Calculations on NiCuIn4 (space group P4/mmm, No. 123) with SevenNet-0 (machine-learned potential) yield an elastic tensor component C44 of 17.98 GPa, a Poisson's ratio from the Hill-averaged bulk and shear moduli of 0.384, a v_L (polycrystal) of 3.509 km s⁻¹, a transverse sound velocity v_t of the polycrystalline aggregate of 1.522 km s⁻¹ and an elastic-constant Debye temperature T_D of 186.0 K.
Calculations on Mo2Ge3 (space group I4/mmm, No. 139) with PET-OMat-S (machine-learned potential) yield an arithmetic mean of the Voigt and Reuss shear moduli of 46.61 GPa, a VRH-averaged elastic modulus E of 127.5 GPa, an elastic tensor component C11 of 247.0 GPa, an elastic tensor component C12 of 134.0 GPa, an elastic tensor component C13 of 103.4 GPa and an elastic tensor component C33 of 276.4 GPa.
With AM05, we obtain for LuZnGa3 (space group I4mm, No. 107) an electronic DOS in a window of about ±0.2 eV centered on the Fermi energy of 0.269 states/eV per atom.
Calculations on Al2BNP2 (space group Cm, No. 8) with PBEsol (remark: without LO-TO splitting) yield a highest-frequency Γ mode without LO–TO splitting of 867 1/cm.
Calculations on Al2AsSb (space group P3m1, No. 156) with PBEsol yield a ΔE_f of -0.2 eV/atom.
With PBEsol, we obtain for SnGe4O9 (space group C2, No. 5) an average volume per atom of 13 Å3/atom.
Calculations on GdPdZn2Al (space group Imm2, No. 44) with BEEF-vdW yield a magnetization M of 1.4 μB per atom.
Calculations on AlSc2Zr (space group P4/mmm, No. 123) with PBEsol yield an electronic DOS in a window of about ±0.2 eV centered on the Fermi energy of 0.926 states/eV per atom, an average v_F of 2.851 10⁵ m/s, an arithmetic mean of the Voigt and Reuss shear moduli of 45.65 GPa, a VRH-averaged elastic modulus E of 114.5 GPa, an elastic tensor component C11 of 128.4 GPa and an elastic tensor component C12 of 38.21 GPa.
With r2SCAN, we obtain for RhSb (space group P2_13, No. 198) an average volume per atom of 19 Å3/atom. In the lab, RhSb (Pnma) shows a volume of 18.26 Å³/atom (diffraction).
With r²SCAN-L, we obtain for TiCu2Al (space group Fm-3m) a theoretical E_gap of 0.0 eV.
With MACE-MPA-0 (machine-learned potential), we obtain for Sc2HfAu (space group P4/mmm) a ΔE_f of -0.4 eV/atom.
With LDA, we obtain for A15 Mo3Sn an average volume per atom of 16 Å3/atom.